Computed values

* ordered Cd0.375Hg0.25Zn0.375S in P3m1, #156, at 3 GPa: hybrid DFT (HSE06) lowest optical phonon at the zone centre (negative if imaginary) 17.30 cm⁻¹
* black orthorhombic caesium lead triiodide: hybrid DFT (HSE06) volume 47.5 Å³/atom [experiment: volume 47.46 Å³/atom (295 K, diffraction)]
* ZrV2N3 in P4/mmm, #123: DFT (r2SCAN) formation energy -1.38 eV/atom
* ordered In0.25Al0.75Sb0.25As0.75 in Pm, #6: DFT (PBEsol) volume 25.6 Å³/atom
* Pd5In7 in I4mm, #107: DFT (PBEsol) density of states within about 0.4 eV of the Fermi level 0.362 states/eV per atom
* Mg2ZrO4 in C2/m, #12: DFT-LDA computed band gap 3.92 eV
* CoRuAg in I4mm, #107: BEEF-vdW density of states within about 0.2 eV of the Fermi level 1.272 states/eV per atom, mean Fermi velocity 2.635 10⁵ m/s, spin polarisation near the Fermi level -5.11 %, largest spin moment on one atom 1.156 μB
* LaPtSiN in P4/nmm, #129: r²SCAN+SOC density of states within about 0.2 eV of the Fermi level 0.389 states/eV per atom
* HfHgSe2 in R-3m: PBE0 volume 33.2 Å³/atom
* La5YSnSiC2 in Immm, #71: hybrid DFT (HSE06) computed band gap 0.00 eV
* WNiB in Cmcm, on the lattice of TaNiB: r²SCAN+rVV10 density of states within about 0.2 eV of the Fermi level 0.496 states/eV per atom
* radium telluride in Fm-3m, #225: DFT (r2SCAN) computed band gap 2.25 eV